Compound, Space group, Case, Functional, Remark, Result, observed
ClCsO₂, "Cmcm, No. 63", under biaxial strain of -1.5% in the (100) plane, DFT (PBEsol), -, hole effective mass (harmonic mean over directions) 1.964 mₑ; strain energy 0.749 meV atom⁻¹; average in-plane stress (tensile positive) -0.249 GPa, -
P₂Se₈Te, "C2/m, No. 12", lattice fixed to that of P₂TeS₈, rVV10, doubtful: it relaxed to a cell whose proportions differ from the given one's by over 8%, density of states N(E) averaged over approximately E_F ± 0.4 eV 0.205 states/eV per atom, -
rubidium silver thallium fluoride (Rb₂AgTlF₆), "C2/m, No. 12", uniaxial [100] strain of +1%, r2SCAN meta-GGA, -, cell volume per atom 18.2 Å³ per atom, -
Nb-Ru-Co-Ga compound NbRuCoGa, "F4̄3m, No. 216", lattice fixed to that of NbRuCoAl, r2SCAN meta-GGA, -, average nearest-neighbor distance 2.628 Å; mean Ga-site bond distance (CN = 8) 2.628 Å, -
C₆H₁₀F₆N₂Si, "P2/c, No. 13", at a pressure of 2 GPa, rVV10, -, cell volume per atom 8.6 Å³ per atom, "C6H10F6N2Si (P2/c) at ambient pressure: volume = 9.40 Å³/atom (100 K, diffraction)"
I₂S₂Zr, "P1̄, No. 2", under biaxial strain of +1% in the (001) plane, rev-vdW-DF2, -, cell volume per atom 30.8 Å³ per atom, -
magnesium aluminum phosphide (Mg₃Al₂P₄), "C2/c, No. 15", at a pressure of 6 GPa, PBE0, -, computed band-gap energy 2.50 eV, -
Mo-Ir-Ni compound Mo₄Ir₃Ni₃, "P3m1, No. 156", -, DFT (PBEsol), -, formation energy 0.08 eV/atom, -
Fe-Ru-Rh compound FeRu₂Rh, "I4̄m2, No. 119", -, DFT (PBEsol), not the ground state, orbital contribution to the magnetic moment of the most magnetic element 0.067 μB, -
cesium potassium manganese oxide (CsK₂MnO₄), "I4̄2m, No. 121", -, DFT (PBEsol), doubtful, electron band mass 2.32 mₑ, -
BiGa2FeO6, R3, -, HSE06 hybrid DFT, not the ground state, magnetic moment per atom 0.50 μB per atom, -
La3Te4, I-43d, +2% uniaxial strain along [110], r2SCAN meta-GGA, -, computed band-gap energy 0.00 eV, -
BrCl₅Cs₂Si, "I4mm, No. 107", -, DD-RSH-CAM, -, computed band-gap energy 5.94 eV, -
titanium nickel sulfide (Ti₃NiS₆), "R3̄, No. 148", -, WC, -, density of states N(E) averaged over approximately E_F ± 0.2 eV 0.361 states/eV per atom, -
zirconium molybdenum silicide (ZrMoSi), "Pnma, No. 62", under biaxial strain of -1% in the (100) plane, r2SCAN meta-GGA, -, maximum distance from Zr to its first-shell neighbors 3.064 Å; ε_⊥ (normal to the (100) plane) 0.823 %, -
iron cobalt silicide (FeCo₃Si₂), "C2/m, No. 12", at a pressure of 2.5 GPa, r2SCAN meta-GGA, -, density of states N(E) averaged over approximately E_F ± 0.2 eV 0.500 states/eV per atom; spin polarization around the Fermi energy -35.58 %; highest spin magnetic moment among all atomic sites 2.884 μB, -